Calculated properties

Na3ReO4 (I-42m); DFT-LDA; wavenumber of the lowest-lying optical phonon at the Brillouin zone centre (negative if imaginary): 112.5 cm⁻¹; mean clamped-ion dielectric constant: 3.581; orientationally averaged refractive index in the long-wavelength limit: 1.892; refractive index difference ne − no: -0.111
RuRh (P-6m2, no. 187); LDA+SOC; volume: 13.2 Å^3/atom
BaYNO (P4/mmm, no. 123); r2SCAN meta-GGA; volume: 18.1 Å^3/atom
zirconium germanate (I4_1/amd, no. 141), (001) biaxial strain, ε = +0.5%; rigid-ion Morse (force field); volume: 11.9 Å^3/atom [experimental value: unstrained ZrGeO4 (I41/a): volume = 10.41 Å³/atom (diffraction)]
Ca2Cu3 (Immm, no. 71); r2SCAN meta-GGA; mass density: 4.543 g/cm^3; average nearest-neighbour interatomic distance: 2.719 angstrom; cell length a: 4.338 angstrom; b: 5.063 angstrom; unit cell dimension c: 9.014 angstrom; average distance from the Cu site to the atoms in its nearest-neighbour shell: 2.782 angstrom
FeSi (Pm-3m), +3% biaxial strain in the (001) plane; HSE06 hybrid DFT; volume: 10.4 Å^3/atom
SrPt5 (P6/mmm, no. 191), (10-10) biaxial strain, ε = +1.2%; HSE06 hybrid DFT; wavenumber of the lowest-lying optical phonon at the Brillouin zone centre (negative if imaginary): 59.05 cm⁻¹
BaCaNb2B8 (Immm, no. 71); BEEF-vdW; DOS near EF (about ±0.4 eV): 0.275 states/eV per atom
Ba2OsBiO6 (R-3, no. 148); HSE06 hybrid DFT (remark: not the ground state; without LO-TO splitting); highest-frequency Γ mode without LO–TO splitting: 756 cm⁻¹
Ag2SnSb (R3m); HSE06 hybrid DFT; calculated band gap: 0.00 eV
Hf8Al3Pb (P422, no. 89); r2SCAN meta-GGA; mass density: 11.36 g/cm^3; average nearest-neighbour interatomic distance: 2.799 angstrom; cell length a: 6.836 angstrom; unit cell dimension c: 5.368 angstrom; mean bond length at the Pb site for 10-fold coordination: 2.933 angstrom; mean bond length at the Al site for 10-fold coordination: 2.859 angstrom
HfTaTi2N4 (Pmm2, no. 25); DFT (PBEsol); electron-phonon resistivity at 300 K: 21.6 uOhm cm